First-principles data

compound, symmetry, functional, remark, result, lab value
MoFeB, Pnma, DFT-r2SCAN, -, largest atom-resolved magnetic moment 2.15 μ_B; Js 0.00 T; magnitude of the spin polarization at the Fermi level 0.00 %; energy gain of the FM state over the most stable alternative spin configuration -56 meV per magnetic atom, -
rocksalt NiO, -, r2SCAN+rVV10, -, largest atom-resolved magnetic moment 1.57 μ_B; Js 0.00 T; energy gain of the FM state over the most stable alternative spin configuration -173 meV per magnetic atom, "ordered moment = 1.8 μB (for Ni, antiferromagnetic)"
MgVSi2O6, C2/c, DFT-r2SCAN, -, largest atom-resolved magnetic moment 2.18 μ_B; Js 0.00 T; energy gain of the FM state over the most stable alternative spin configuration -95 meV per magnetic atom, -
MnN, P63/mmc, DFT-r2SCAN, -, largest atom-resolved magnetic moment 3.20 μ_B; Js 0.00 T; magnitude of the spin polarization at the Fermi level 0.00 %; energy gain of the FM state over the most stable alternative spin configuration -227 meV per magnetic atom, "MnN (θ, tetragonally distorted rocksalt, I4/mmm): ordered moment = 3.3 μB (for Mn, 298 K, neutron powder diffraction)"
orthorhombic Ce2Ga3Sn3, "Pmmm, no. 47", DFT-r2SCAN, -, largest atom-resolved magnetic moment 0.84 μ_B; Js 0.00 T; magnitude of the spin polarization at the Fermi level 0.00 %; energy gain of the FM state over the most stable alternative spin configuration -11 meV per magnetic atom, -
triclinic Ba8Ca8F56Mo7Se, "P1, no. 1", r2SCAN+U, the magnetic order is undecided, largest atom-resolved magnetic moment 1.73 μ_B; Js 0.21 T; energy gain of the FM state over the most stable alternative spin configuration 0.0 meV per magnetic atom, -
Lu2PtSi2, C2/m, DFT-r2SCAN, -, largest atom-resolved magnetic moment 0.12 μ_B; Js 0.06 T; magnitude of the spin polarization at the Fermi level 45 %, -
orthorhombic CaO4V2, "Fddd, no. 70", r2SCAN+U, -, largest atom-resolved magnetic moment 1.55 μ_B; Js 0.00 T; energy gain of the FM state over the most stable alternative spin configuration -2 meV per magnetic atom, "CaO4V2 (monoclinic distorted CaFe2O4-type, P21/c): ordered moment = 1.01 μB (single crystal, for V, 6 K, single-crystal neutron diffraction)"
orthorhombic CrN3Pr2, "Immm, no. 71", r2SCAN+rVV10, 4f moments left out, largest atom-resolved magnetic moment 2.05 μ_B; Js 0.00 T; magnitude of the spin polarization at the Fermi level 0.00 %; energy gain of the FM state over the most stable alternative spin configuration -174 meV per magnetic atom, -
orthorhombic BaO6W2, "Cmcm, no. 63", DFT-HSE06, -, largest atom-resolved magnetic moment 0.22 μ_B; Js 0.09 T, -
YRuO4, Pc, DFT-r2SCAN, -, largest atom-resolved magnetic moment 1.33 μ_B; Js 0.00 T; energy gain of the FM state over the most stable alternative spin configuration -129 meV per magnetic atom, -
Pm2Ni, C2/m, DFT-r2SCAN, 4f moments left out; the magnetic order is undecided, largest atom-resolved magnetic moment 0.08 μ_B; Js 0.07 T; magnitude of the spin polarization at the Fermi level 12 %, -
cubic EuO, "Fm-3m, no. 225", DFT-r2SCAN, -, largest atom-resolved magnetic moment 6.65 μ_B; Js 2.53 T; magnitude of the spin polarization at the Fermi level 84 %; energy gain of the FM state over the most stable alternative spin configuration 43 meV per magnetic atom, "ordered moment = 6.9 μB (rock salt, for Eu), saturation magnetisation = 2.4 T (extrapolated to 0 K)"
rhombohedral Cu3LiNi2, "R-3m, no. 166", DFT-r2SCAN, the magnetic order is undecided, largest atom-resolved magnetic moment 0.35 μ_B; Js 0.00 T; magnitude of the spin polarization at the Fermi level 0.00 %; energy gain of the FM state over the most stable alternative spin configuration -2 meV per magnetic atom, -
rhombohedral Fe4Ir, "R-3m, no. 166", DFT-r2SCAN, -, largest atom-resolved magnetic moment 2.97 μ_B; Js 2.27 T; magnitude of the spin polarization at the Fermi level 20 %; energy gain of the FM state over the most stable alternative spin configuration 119 meV per magnetic atom, -
Li2Mn2C12O12·2H2O, P21/c, DFT-r2SCAN, -, largest atom-resolved magnetic moment 4.20 μ_B; Js 0.00 T; energy gain of the FM state over the most stable alternative spin configuration -4 meV per magnetic atom, -
orthorhombic Co2Mn3O8, "Pmn2_1, no. 31", DFT-r2SCAN, -, largest atom-resolved magnetic moment 2.49 μ_B; Js 0.27 T; energy gain of the FM state over the most stable alternative spin configuration -93 meV per magnetic atom, -
tetragonal Cr2La3N6, "I4/mmm, no. 139", DFT-PBEsol, -, largest atom-resolved magnetic moment 0.56 μ_B; Js 0.00 T; magnitude of the spin polarization at the Fermi level 0.00 %; energy gain of the FM state over the most stable alternative spin configuration -20 meV per magnetic atom, -
1T-Se2V, "P-3m1, no. 164", DFT-r2SCAN, the magnetic order is undecided, largest atom-resolved magnetic moment 1.25 μ_B; Js 0.19 T; magnitude of the spin polarization at the Fermi level 82 %; energy gain of the FM state over the most stable alternative spin configuration 2 meV per magnetic atom, -
monoclinic Fe3O8Si2, "P2_1/c, no. 14", DFT-HSE06, -, largest atom-resolved magnetic moment 4.02 μ_B; Js 0.00 T; energy gain of the FM state over the most stable alternative spin configuration -65 meV per magnetic atom, -
cubic CFe6W6, "Fd-3m, no. 227", DFT-r2SCAN, -, largest atom-resolved magnetic moment 2.59 μ_B; Js 0.98 T; magnitude of the spin polarization at the Fermi level 17 %; energy gain of the FM state over the most stable alternative spin configuration 104 meV per magnetic atom, -
Ni2Te, Cmcm, r2SCAN+rVV10, the magnetic order is undecided, largest atom-resolved magnetic moment 0.53 μ_B; Js 0.00 T; magnitude of the spin polarization at the Fermi level 0.00 %; energy gain of the FM state over the most stable alternative spin configuration -1 meV per magnetic atom, -
orthorhombic Co2Hf4In5, "Pbam, no. 55", DFT-r2SCAN, -, largest atom-resolved magnetic moment 1.06 μ_B; Js 0.00 T; magnitude of the spin polarization at the Fermi level 0.00 %; energy gain of the FM state over the most stable alternative spin configuration -43 meV per magnetic atom, -
pyrophanite (MnO3Ti), "R-3, no. 148", r2SCAN0, -, largest atom-resolved magnetic moment 4.21 μ_B; Js 0.00 T; energy gain of the FM state over the most stable alternative spin configuration -28 meV per magnetic atom, "ordered moment = 4.55 μB (powder, for Mn, 4.2 K, neutron diffraction)"